[r2SCAN] hexagonal CePdSb [P63mc]: magnetic moment = 0.34 μB/atom [measured: CePdSb (hexagonal): saturation moment per atom = 0.4 μB (4.2 K, magnetization isotherm)]
[r²SCAN+rVV10] tetragonal HgS2Se [P-421m] (remark: the crystal is unstable): energy liberated on incorporation of O2 = 3.65 eV per molecule
[r²SCAN+rVV10] Tl2Sb2S [R3m]: magnetic moment = 0.00 μB/atom
[r2SCAN] hexagonal CRe2 [P63/mmc]: bulk modulus K = 425 GPa [measured: bulk modulus = 375 GPa (single crystal, single-crystal XRD under compression)]